First-principles data

PBEsol gives BaVO2H [Pmmm, #47] a DOS within ~0.4 eV of E_F of 0.440 states/eV per atom, a spin polarization near the Fermi level of 50.12 % and a highest spin magnetic moment among all atomic sites of 1.405 Bohr magnetons.

HSE06 predicts that a (100) film of HfRhPtIn (about 8 Å thick, with Pb for the outermost In) has a computed energy band gap of 0.0 eV.

In experiments on bulk LiO (P63/mmc), the optical gap is 3.0 eV (powder, 295 K, UV/Vis diffuse reflectance). TASK predicts that the (11-20) surface of LiO [P-6m2] (9.3 Å film) has a computed E_g^dir of 3.612 eV.

r2SCAN predicts that Te substituting for As (next to 1 Ga and 3 In) in In2GaAlAs4 [Pm] (1 in 16) has a substitutional energy of 0.9 eV.